Computed values

Within optB88-vdW, trigonal AlIn5Sb6 (P3m1) is found to have a cell volume per atom of 35.7 A^3/atom.

Within PBE+D3(BJ), orthorhombic AlGaSe3 (Pmn2_1) is found to have a me* of 0.18 m_e.

Within SevenNet-0 (machine-learned potential), rhombohedral C5Ti4W (R-3m) is found to have a formation energy of -0.77 eV/atom.

Within revPBE, NaInClI (P4/mmm) is found to have a cell volume per atom of 38.0 A^3/atom.

hexagonal Be5Sc (P6/mmm) ((0001) plane strained biaxially by -1%) was studied in RPBE, where its DOS within ~0.2 eV of EF equals 0.277 states/eV per atom.

Within PBE, Sr2InSbN4 (C2/m) (+1.5% biaxial strain in the (001) plane) is found to have an E(ε) − E(0) of 4.027 meV atom⁻¹ and a direction-averaged in-plane stress σip (positive for tension) of 2.901 GPa.

trigonal Al2AsP (P3m1) was studied in WC+SOC, where its calculated bandgap energy equals 1.52 eV.

In the lab, La (Fm-3m) shows a volume of 37.03 Å³/atom (diffraction). La (Im-3m) was studied in PET-OMat-S (machine-learned potential), where its cell volume per atom equals 38.5 A^3/atom.

Experimentally, BrRb (Fm-3m) has a formation enthalpy of -389.2 kJ/mol (298 K, thermochemical table). NaCl-type BrRb was studied in revPBE+D3(BJ), where its formation energy equals -2.04 eV/atom.

Nb5MoC3P3 (P3m1) was studied in PBE, where its DOS within ~0.4 eV of EF equals 0.532 states/eV per atom.

tetragonal Cs2I6PbSn (P4/m) ((001) plane strained biaxially by -2.4%) was studied in PBEsol, where its me* equals 0.13 m_e.

Within PBEsol, monoclinic CdO4Zn3 (Pm) (-1% [010] uniaxial strain) is found to have an E(ε) − E(0) of 0.449 meV atom⁻¹ and a σ (uniaxial, tension positive) of -0.983 GPa.

monoclinic Hg2Pb3Se5 (C2/m) was studied in revTPSS (remark: doubtful: the gap is so narrow that the bands may be crossed or inverted), where its calculated lowest direct band-gap energy E_dir equals 0.377 eV.

Within PBE, a sheet of SeTeW (biaxial in-plane strain ε = -1%) (remark: without LO-TO splitting) is found to have a highest phonon wavenumber at q = 0 (without LO–TO splitting) of 276 cm^-1.

Within PBEsol, Sc2InGaO6 (P-3m1) (+0.8% biaxial strain in the (0001) plane) is found to have a me* of 0.29 m_e.

tetragonal CGa2Mn6N (P4/mmm) was studied in rSCAN, where its DOS within ~0.2 eV of EF equals 0.552 states/eV per atom, its spin polarization near the Fermi level equals -42.66 % and its largest local magnetic moment (spin contribution) equals 3.028 μ_B.